Computed values

Cs2Se3 (Cmc2_1, #36) | DFT (r2SCAN) | magnetic moment per atom: 0.00 μ_B/atom
potassium hexafluorocobaltate(III) (P-1, #2) | r²SCAN+U | volume: 15.2 Å³/atom
sulvanite-type copper niobium selenide | DFT (PBE) | volume: 23.4 Å³/atom
CaCu2Ga2 (I4/mmm, #139) | DFT (r2SCAN) | volume: 17.6 Å³/atom
VCoAl5 (P4/mmm, #123) | DFT (r2SCAN) | ΔEf: -0.31 eV/atom
Li2ZrCl6 (R-3) | G0W0@r²SCAN, before the exciton | one-shot GW bandgap before subtracting the exciton binding energy: 6.31 eV
Hg2CoSe3 (P-4m2, #115) | DFT (r2SCAN) | largest site-resolved magnetic moment: 2.33 μB | volume magnetization μ0M: 0.00 T | magnetic energy difference ΔE = E_other − EFM (lowest-energy other order): -117 meV per magnetic atom
sodium telluride (P6_3/mmc, #194) | DFT (r2SCAN) | magnetic moment per atom: 0.00 μ_B/atom
ferrous chloride (Pnnm, #58) | r²SCAN+U | magnetic moment per atom: 0.00 μ_B/atom [expt.: FeCl2 (R-3m): saturation moment per atom 1.467 μB (single crystal, in a saturating field, 4.2 K, saturation magnetisation above the metamagnetic transition)]
GdGa4 (Imma, #74) | DFT (r2SCAN) | shear elastic modulus: 40 GPa | modulus of elasticity in tension: 102 GPa
Mn2InSbO6 (R3, #146) | r²SCAN+U | magnetic moment per atom: 0.00 μ_B/atom
PrMgPb6 (Fm-3m, #225) | DFT (r2SCAN) (remark: 4f moments left out) | magnetic moment per atom: 0.00 μ_B/atom
ScIr3B2 (P6/mmm, #191) | DFT (PBE) | ΔEf: -0.61 eV/atom
Ge2Sb2Te5 (P3m1) | DFT (r2SCAN) | volume: 31.2 Å³/atom
anticotunnite lithium sulfide | DFT (PBE) | mass density: 1.76 g/cm³ | decomposition energy ΔEd (compound minus competing phases): 56 meV per atom | E_coh: 3.39 eV/atom [expt.: Li2S (Fm-3m): cohesive energy 3.59 eV per atom (heats of formation); Li2S (cubic, Fm-3m): density 1.64 g/cm³ (298 K)]
Ca7Sb3ON (Cmcm, #63) | diffusion Monte Carlo on cohesion (with LDA's fixed nodes) | diffusion Monte Carlo cohesive energy: 3.91 eV/atom
Na4CuMn5O10 (P-1, #2) | DFT (r2SCAN) | ΔEf: -1.91 eV/atom
Ag3W3F22 (P4/m, #83) | r²SCAN+U | mass density: 4.06 g/cm³
MnPtSb (F-43m) | DFT (PBE) | computed band gap Eg: 0.00 eV
K2NiBrCl4 (P4/mmm, #123) | r²SCAN+U+rVV10 | volume: 27.8 Å³/atom
MgVICl3 (P3m1, #156) | r²SCAN+U | ΔEf: -1.63 eV/atom
LuCo4B4 (P4_2/n, #86) | DFT (r2SCAN) | volume: 9.8 Å³/atom
RbKNaTe3 (Amm2, #38) | r²SCAN+rVV10 | ΔEf: -0.91 eV/atom
tungsten ditelluride (P6_3mc, #186) | r²SCAN+D4 | mass density: 8.91 g/cm³ | decomposition energy ΔEd (compound minus competing phases): 47 meV per atom [expt.: WTe2 (orthorhombic, Pmn21): density 9.43 g/cm³ (298 K)]